DFT results

[MACE-MPA-0+D3(BJ) (machine-learned potential)] HfSeH₂ [R-3m], -1% equibiaxial strain in (0001): cell volume per atom = 12.1 Å3/atom
[DFT-HSE06] Lu₂Sn [P6₃/mmc]: cell volume per atom = 26.0 Å3/atom
[HISS] Ag₃SO₄F [P-43m]: cell volume per atom = 14.1 Å3/atom
[DFT-PBEsol] SnGe3Si6 [I-4m2], -2% uniaxial strain along [110]: cell volume per atom = 21.9 Å3/atom
[Hartree-Fock] ordered Ta₀.₅Nb₀.₅As₀.₅P₀.₅ [Pc], +1% equibiaxial strain in (010): cell volume per atom = 17.5 Å3/atom
[DFT-PBEsol] ordered RbAuSe₀.₅S₀.₅ [Amm2]: cell volume per atom = 30.7 Å3/atom
[DFT-r2SCAN] hafnium tin carbide MAX phase [P6₃/mmc]: cell volume per atom = 17.3 Å3/atom
[optB88-vdW] VAlC2 [P3m1]: cell volume per atom = 11.1 Å3/atom
[DFT (LDA)] Zr2Si [I4/mcm]: cell volume per atom = 18.4 Å3/atom [experiment: volume 19.39 Å³/atom (diffraction)]
[r²SCAN+D3(BJ)] BaMgZnGa₂ [I-4m2], uniaxial strain ε = -1% along [110]: cell volume per atom = 23.1 Å3/atom
[PET-OMAD-S (machine-learned potential)] TaNb₄Mo [Cmmm], uniaxial strain ε = -1% along [100]: cell volume per atom = 17.1 Å3/atom
[BLYP+D3] silicon phosphide [R-3m], -2% equibiaxial strain in (0001): cell volume per atom = 21.3 Å3/atom [experiment: unstrained SiP (Cmc21): volume 20.64 Å³/atom (293 K, diffraction)]
[r²SCAN+rVV10] Ti₃S₄Se₂ [Cm]: cell volume per atom = 20.3 Å3/atom
[DFT-r2SCAN] ordered Ta₀.₅Nb₀.₅CoGe [P-4m2]: cell volume per atom = 15.2 Å3/atom
[Stillinger-Weber (force field)] Hg₇S₅Se₂ [R3m]: cell volume per atom = 25.9 Å3/atom
[DFT-r2SCAN] NaNiCl₃ [R-3]: cell volume per atom = 21.1 Å3/atom
[DFT-HSE06] NiPtCu₂ [C2/m] (remark: doubtful): cell volume per atom = 12.9 Å3/atom
[HSE03] Ni₂CuIn [P4/mmm]: cell volume per atom = 13.1 Å3/atom
[DFT-PBEsol] Mg₃Zr₂ [R-3m], +1% equibiaxial strain in (0001): cell volume per atom = 23.0 Å3/atom
[PET-OMAD-S+D3(BJ) (machine-learned potential)] BaCa₂PAs [P4mm]: cell volume per atom = 33.7 Å3/atom
[vdW-DF3-opt1] NaCl-type strontium telluride: cell volume per atom = 35.9 Å3/atom
[MACE-MPA-0 (machine-learned potential)] ordered Cs₀.₂₅Rb₀.₂₅K₀.₅CdAs [C2/m], uniaxial strain ε = +1.2% along [001]: cell volume per atom = 33.1 Å3/atom
[DFT-HSE06] Rh₂ZnAl [Fm-3m], uniaxial strain ε = -1% along [001]: cell volume per atom = 13.1 Å3/atom
[DFT-PBEsol] Pb₅Si₃ [Pm]: cell volume per atom = 32.1 Å3/atom